Compound & Space group & Case & measured & Theory & Result \\
\hline
YSc2NbN4 & I4/mmm & - & - & r²SCAN & calculated band gap E$_{g}$ 0.0 eV \\
TbOs$_{2}$SiB & I4mm, tetragonal & - & - & PBE & heat of formation -0.5 eV atom⁻¹ \\
La3Au3Bi4 & I-43d & - & - & r2SCAN+rVV10 & average volume per atom 28 Å³/atom \\
Fe$_{2}$TiSb & Fm$\bar{3}$m, cubic & double counting: fixed, kelvin: 600 & - & PBEsol+DMFT at 600 K with a fixed double counting, paramagnetic & DMFT-calculated electronic gap of the paramagnet 0.0 eV; mass enhancement m*/m from DFT+DMFT 2.6; Sommerfeld parameter γ per f.u. in dynamical mean-field theory (DMFT) 55.0 mJ/(mol K²); largest long-lived local moment along one axis in paramagnetic DMFT 0.8 μ_B; largest equal-time local moment along one axis in DMFT 1.81 μ_B \\
CsMn$_{2}$AsPo & P4/mmm, tetragonal & - & - & r2SCAN+rVV10 & transport spin polarization for the optimal current direction 0.0 %; largest altermagnetic splitting between spin-up and spin-down bands 0.00 eV; average altermagnetic spin splitting 0.000 eV; E(lowest non-altermagnetic order) − E(lowest altermagnetic order) -1.1 meV per magnetic atom \\
V$_{2}$B$_{3}$ & Cmcm, orthorhombic & - & - & PBE & modulus of rigidity 240 GPa; E-modulus 560 GPa \\
TiMn3Co4 & Im-3m & transition: Curie & - & PBE force theorem & force-theorem Weiss temperature 1028 K; magnon bandwidth from the magnetic force theorem 712 meV; coefficient D of the long-wavelength magnon dispersion ħω ≈ Dq² from the force theorem 536 meV Å² \\
KLi$_{2}$Be$_{3}$P$_{3}$ & P6$_{3}$/mmc, hexagonal & compare: mixture & - & RPBE against the same mixture & energy above the competing-phase mixture (RPBE) 45 meV/atom \\
Cu$_{2}$NiO$_{3}$ & Pmmn, orthorhombic & - & - & r²SCAN & average volume per atom 10 Å³/atom \\
KHg(CN)$_{3}$ & Cmcm, orthorhombic & - & - & r2SCAN+rVV10 & heat of formation 0.2 eV atom⁻¹ \\
CsK$_{2}$Zn$_{3}$As$_{3}$ & P$\bar{6}$m2, hexagonal & - & - & HSEsol & heat of formation -0.5 eV atom⁻¹ \\
CaFeO$_{2}$Cl & C2/m, monoclinic & - & volume = 16.21 Å³/atom (diffraction) & r2SCAN+U & average volume per atom 16 Å³/atom \\